C7H8N2O3S (P-1): theory against experiment

Volume. Calculations give 9.34 Å³/atom with r2SCAN+rVV10. Experiment gives 9.81 Å³/atom (110 K, diffraction) and 9.94 Å³/atom (298 K, diffraction).